Calculated properties

V2CP MAX phase in P6_3/mmc by PBEsol → formation energy -0.80 eV/atom
RbTi4Ge4Te4 in Cmmm by r2SCAN → formation energy -0.72 eV/atom
(OF2)(PF5)(F2) in P1 by r2SCAN+rVV10 → formation energy -1.55 eV/atom
BaSr3Si2O8 in P2_1 by r2SCAN → formation energy -3.29 eV/atom
ordered Hg0.5Cd0.5S in I-42d by r2SCAN+rVV10 → formation energy -0.49 eV/atom
HoTaO3 in Ima2 by r2SCAN → formation energy -3.33 eV/atom
AgAuZn2 in P4/mmm by r2SCAN → formation energy -0.14 eV/atom
WMo(BO3)2 in R-3 by r2SCAN+U → formation energy -2.28 eV/atom
Pb2SnAs2 in R-3m by optB86b-vdW → formation energy -0.03 eV/atom
TaAsS in Immm by r2SCAN+rVV10 → formation energy -0.75 eV/atom
Cu2HgSiSe2S2 in C2 by r2SCAN → formation energy -0.42 eV/atom
Sc6RuN4 in I4/mmm by r2SCAN → formation energy -1.73 eV/atom
Ti3SiC3 in P6_3/mmc by r2SCAN → formation energy -0.75 eV/atom
4H polytype of indium(III) antimonide by HSE06 → formation energy -0.22 eV/atom; vs measured: InSb (F-43m): formation enthalpy = -34.1 kJ/mol, or -0.1767 eV/atom (298 K, tin solution calorimetry)
Pd6ZnBi in P4/mmm by r2SCAN → formation energy -0.29 eV/atom
CuS2 in P-421m by rev-vdW-DF2 → formation energy -0.13 eV/atom
ZnAlSbTe in Pmn2_1 by r2SCAN → formation energy -0.41 eV/atom
Pd3Ga in I4/mmm by r2SCAN → formation energy -0.47 eV/atom
MgOs2O6 in C2/m by r2SCAN → formation energy -1.53 eV/atom
zinc-blende magnesium telluride by HSE06 → formation energy -1.04 eV/atom; vs measured: MgTe (phase not stated): formation enthalpy = -50 kcal/mol (298 K)
IrPdIn2 in Fm-3m by r2SCAN+rVV10 → formation energy -0.35 eV/atom
Cu3Ta7O19 in P6_3/m by r2SCANh → formation energy -2.69 eV/atom
Ge2TeI2 in R-3m by r2SCAN → formation energy -0.17 eV/atom
V2O3F2 in C2/m by r2SCAN+U+rVV10 → formation energy -2.58 eV/atom